Computed values

| formula | symmetry | system | lab value | method | remark | result |
|---|---|---|---|---|---|---|
| orthorhombic CoGeTe | #61 | neutral Te antisite on the Ge site (TeGe), supercell size: 24 atoms | - | DFT (PBEsol) | doubtful | cell spin magnetic moment 0.373 Bohr magnetons; largest single-site spin moment (m_max) 0.094 Bohr magnetons |
| Ni6Au2SnPb11 | Pm | - | - | DFT (PBEsol) | - | density of states N(E) averaged over approximately EF ± 0.4 eV 0.490 states/eV per atom; Ni₃AuSn₆–Ni₃AuPb₆ mixing energy (R3̄m endmembers as reference) 1.421 meV per atom |
| orthorhombic TiNbW₂N₄ (titanium niobium tungsten nitride) | #38 | neutral W vacancy (VW) (site 2 of 2), supercell size: 24 atoms | - | r2SCAN meta-GGA | - | density of states N(E) averaged over approximately EF ± 0.4 eV 0.214 states/eV per atom |
| geikielite (MgTiO3) | R-3 | Cd substituting for Ti, 25% Cd | - | HSE06 hybrid DFT | - | a 5.106 Å; lattice constant c 14.15 Å; ΔV/V (per-atom volumes) 4.570 % |
| tetragonal YbMn₂Ge₂ (ytterbium manganese germanide) | #139 | (100) facet, 3.9 Å thick layer | - | r2SCAN meta-GGA | 4f moments left out | net magnetic moment μ 1.41 Bohr magnetons per atom |
| hexagonal CaCu₂Ge (calcium copper germanide) | #194 | - | - | DFT (PBEsol) | - | enthalpy of formation -0.29 eV atom⁻¹ |
| orthorhombic Mn₄AlGe (manganese aluminum germanide) | #26 | neutral Mn antisite on the Al site (MnAl), 24-atom supercell, referenced to the pure elements | - | PET-OMat-S (machine-learned potential) | - | energy of formation 0.50 eV |
| orthorhombic W₄Ru₃Ir intermetallic | #42 | - | - | r2SCAN meta-GGA | - | calculated density 17.22 g/cm3; avg. NN distance rNN 2.698 Å; a 5.606 Å; unit cell dimension b 8.881 Å; lattice constant c 9.533 Å; mean interatomic distance between iridium and its 12 nearest neighbouring atoms 2.762 Å |
| monoclinic CdHg₄ZnS₆ (cadmium mercury zinc sulfide) | #8 | neutral interstitial Cu atom (Cuᵢ), 36-atom supercell, referenced to the pure elements | - | TM | doubtful: it includes the strain energy of another functional's geometry | energy of formation 1.44 eV |
| zinc-blende AlP | F-43m | - | electronic permittivity 7.54, refractive index 3.03 (near band-gap wavelength) | PBEsol+D3(BJ) | - | mean high-frequency relative permittivity 8.276; static refractive index n(0) averaged over directions 2.877; refractive index difference ne − no 0.000 |
| cubic CuSbTe | #198 | substitutional I impurity at the Te site (ITe), 1 out of 8 | - | r2SCAN meta-GGA | - | density of states N(E) averaged over approximately EF ± 0.4 eV 0.529 states/eV per atom |
| hexagonal La₃MnGa₃Ge₂ (lanthanum manganese gallium germanide) | #189 | (101̄0) facet, 18.7 Å thick layer | - | WC | not the ground state | net magnetic moment μ 0.30 Bohr magnetons per atom |
| cubic MgPtNiAl intermetallic | #216 | (110) facet, 12.8 Å thick layer | - | SevenNet-0 (machine-learned potential) | - | surface energy 1.12 J/m^2 |
| rhombohedral ScAlCl₆ (scandium aluminum chloride) | #146 | neutral Cl vacancy (VCl) (site 2 of 2), supercell size: 32 atoms | - | HSE06 hybrid DFT | - | computed largest gap near EF 4.717 eV; cell spin magnetic moment 1 Bohr magnetons; largest single-site spin moment (m_max) 0.469 Bohr magnetons |
| orthorhombic Rb₂ZnGe (rubidium zinc germanide) | #63 | - | - | HSE06 hybrid DFT | - | computed Eg 0.77 eV |
| rhombohedral CuNO₃ | #167 | substitutional Cd impurity at the Cu site (CdCu), 1 out of 8 | - | MS1 | - | 589 nm reflectivity 47.43 %; 589 nm refractive index 1.135; extinction coefficient k at 589 nm 2.019; 193 nm refractive index 1.439; extinction coefficient k at 193 nm 0.703 |
| tetragonal As₄SSc₅(110) surface | #87 | 12.0 Å thick layer | - | PET-OMat-S (machine-learned potential) | - | surface energy 1.06 J/m^2 |
| orthorhombic Ti₃CrN₄ (titanium chromium nitride) | #47 | neutral Ti vacancy (VTi) (site 2 of 2), supercell size: 32 atoms | - | r2SCAN meta-GGA | - | average outward displacement of the defect's nearest neighbors 0.051 Å; largest displacement magnitude among host-lattice atoms 0.066 Å |
| Ba4HfO6 | R-3c | Sr substituting for Ba (6-fold site), 1 in 16 | - | HSE06 hybrid DFT | - | computed largest gap near EF 4.590 eV; computed highest occupied to lowest unoccupied eigenvalue gap 4.590 eV |
| tetragonal Cu₂GeSb₂SiZr₂ | #115 | - | - | DFT (PBEsol) | - | density of states N(E) averaged over approximately EF ± 0.4 eV 0.255 states/eV per atom |
| quaternary Heusler CrFeCoGe | F-43m | (110) surface, 4.0 Å film | - | HSE06 hybrid DFT | - | computed Eg 0.00 eV |
| Sr2Pd4ZnSi3 | P-4m2 | Sb substituting for Si (4-fold site), 1 in 12 | - | HSE06 hybrid DFT | - | energy of substitution -0.69 eV |
| orthorhombic Cd₄SSeTe₂ | #38 | - | - | DFT (PBEsol) | - | enthalpy of formation -0.46 eV atom⁻¹ |
| monoclinic H₃LiO₂ | #12 | neutral H vacancy (VH) (site 2 of 2), supercell size: 48 atoms | - | DFT-LDA | - | cell spin magnetic moment 1 Bohr magnetons; largest single-site spin moment (m_max) 0.238 Bohr magnetons |